Simulation summary

- Ga2CdSe4 (Aem2): PET-OMat-S (machine-learned potential) average volume per atom 27.1 A^3/atom; vs measured: Ga2CdSe4 (I-4): volume 25.28 Å³/atom (diffraction)
- Co2GaAl (P4/mmm), +1% uniaxial strain along [110]: PET-OMat-S (machine-learned potential) (remark: without LO-TO splitting) highest phonon wavenumber at q = 0 (without LO–TO splitting) 348 cm⁻¹
- NaTlSb2Te4 (C2/m): GGA-PBEsol directionally averaged hole effective mass (harmonic mean) 0.151 mₑ
- rock-salt TiN (Fm-3m): AM05 bulk modulus B 303 GPa; vs measured: bulk modulus 318 GPa (rock-salt)
- KScPb2O6 (Amm2), at 4 GPa: GGA-PBEsol (remark: doubtful) density of states within about 0.2 eV of the Fermi energy 0.041 states/eV per atom
- TiWHf2O8 (Cmm2): GGA-PBEsol density of states within about 0.4 eV of the Fermi energy 0.355 states/eV per atom, spin polarization near the Fermi level 58.35 %, largest local magnetic moment (spin contribution) 1.054 μ_B
- defect chalcopyrite Al2CdSe4 (I-4): SevenNet-0 (machine-learned potential) average volume per atom 26.8 A^3/atom; vs measured: volume 25.20 Å³/atom (diffraction)
- delta-HAlO2 (Pmn21): HSE06@PBE calculated energy band gap 7.82 eV
- LaY2ScO6 (R3): AM05 directionally averaged hole effective mass (harmonic mean) 1.671 mₑ
- PdRb2Cl6 (Fm-3m), lattice parameters set to Cs2PdCl6 values: r2SCAN meta-GGA (remark: doubtful) directionally averaged hole effective mass (harmonic mean) 2.445 mₑ
- Na2TaBiO6 (P4/mmm), -1% uniaxial strain along [100]: GGA-PBE (remark: doubtful) density of states within about 0.2 eV of the Fermi energy 0.134 states/eV per atom
- WHfC (P3m1): GGA-PBEsol bulk modulus B 248 GPa
- Ti4Hf3N7 (Immm): PET-OMat-S (machine-learned potential) bulk modulus B 253 GPa
- GaYN2 (I41/amd): DFT-LDA average volume per atom 12.0 A^3/atom
- CSiO4 (F-43m): GGA-PBEsol speed of sound (longitudinal, polycrystalline) 11.38 km/s, speed of sound (shear waves, polycrystal) 5.735 km/s, elastic-constant Debye temperature TD 806.4 K
- Ge2BiIn3Te8 (Pm): r2SCAN meta-GGA average volume per atom 31.0 A^3/atom
- HfTe2 (P-3m1): r²SCAN+rVV10 lowest zone-center optical phonon frequency (negative if imaginary) 93.49 cm⁻¹
- Pb3Sr (Pm-3m): GGA-PBEsol density of states within about 0.2 eV of the Fermi energy 0.338 states/eV per atom
- cuprokalininite (Cr2CuS4), under 5 GPa: vdW-DF-cx total magnetic moment per atom 0.72 μB/atom; vs measured: Cr2CuS4 (spinel, Fd-3m) at ambient pressure: saturation moment per atom 0.71 μB
- HfSiGe2 (Pm): PET-OMat-S (machine-learned potential) (remark: doubtful) bulk modulus B 84 GPa
- InScY2N4 (I-4m2): r²SCAN+D3(BJ) CBM effective mass 0.35 mₑ
- Fe4RhCo3 (P4/mmm): optB86b-vdW total magnetic moment per atom 2.16 μB/atom
- MgSiN2 (P3m1): HSE06 hybrid DFT calculated min. direct gap 2.733 eV; vs measured: MgSiN2 (Pna21): smallest direct gap 6.35 eV (film, optical transmittance)
- Zr2Cu (I4/mmm): GGA-PBE density of states within about 0.2 eV of the Fermi energy 0.604 states/eV per atom